Calculated properties

HSEsol predicts that Al₆As₄BiSb in C222, no. 21 has a theoretical energy gap of 1.48 eV.
HSE06@PBE predicts that the (112̄0) face of thallium bismuth sulfide (TlBiS₂) in R3̄m, no. 166 (8.3 Å thick) has a theoretical energy gap of 2.19 eV. Experiment gives bulk TlBiS2 (R-3m) a band gap of 0.4 eV.
HSE06@PBE predicts that a thin (112̄0)-oriented layer of lanthanum lutetium oxide (LaLuO₃) (thickness t ≈ 8 Å (ordered-cell indices), Y substitution at the outermost La sites) has a theoretical energy gap of 4.18 eV.
PBE+D3(BJ) predicts that Li₂ZnGe (110) in F4̄3m, no. 216 (4.3 Å thick) has a theoretical energy gap of 0.00 eV.
PBE predicts that the (10-10) surface of HfZrN2 in R-3m (4.6 Å film) has a theoretical energy gap of 0.00 eV.
vdW-DF-cx predicts that Hf₃Sb₂S₃ in P6̄2m, no. 189 has a theoretical energy gap of 0.00 eV.
PBEsol gives the (10-11) surface of akimotoite (MgSiO3) in R-3 (7.9 Å film) a theoretical energy gap of 3.16 eV. In experiments on bulk MgSiO3 (enstatite, Pbca), the band gap is 8.8 eV (300 K, normal-incidence specular reflectance).
r2SCAN+D3(BJ) gives a free-standing 2D crystal of indium monotelluride (InTe) a theoretical energy gap of 1.79 eV.
PW91 gives a thin (101̄0)-oriented layer of SnCu (roughly 7 Å in thickness, outermost Sn sites occupied by Al) a theoretical energy gap of 0.00 eV.
LDA predicts that loellingite iron diarsenide (100) (13.1 Å thick) has a theoretical energy gap of 0.00 eV. When bulk FeAs2 (marcasite, Pnnm) is measured, the band gap is 0.2 eV (single crystal, electrical resistivity).
HSE06@PBE gives KSbSe₂ in P2/c, no. 13 a theoretical energy gap of 1.80 eV.
LDA gives D022 NbAl3 in I4/mmm a theoretical energy gap of 0.00 eV. When NbAl3 (phase not stated) is measured, the band gap is 0 eV (metallic, no gap).
HSE06@PBE predicts that CaMg₂Sb₂ in P3̄m1, no. 164 has a theoretical energy gap of 1.36 eV.
HSE06@PBE gives bromellite (beryllium oxide) a theoretical energy gap of 9.51 eV. Experimentally, it has a band gap of 10.6 eV.
HSE06@PBE predicts that a free-standing 2D crystal of SnSSe in Cm, no. 8 (2L) has a theoretical energy gap of 1.48 eV. When SnSSe (alloy, P-3m1) is measured, the band gap is 1.59 eV (nanostructure, diffuse reflectance).
HSE06@PBE gives a free-standing 2D crystal of ordered MoS₁.₅Se₀.₅ in P2/m, no. 10 (1-layer) a theoretical energy gap of 2.23 eV. In the lab, MoS1.5Se0.5 (alloy, P63/mmc) shows an optical gap of 1.79 eV (1 layer, photoluminescence).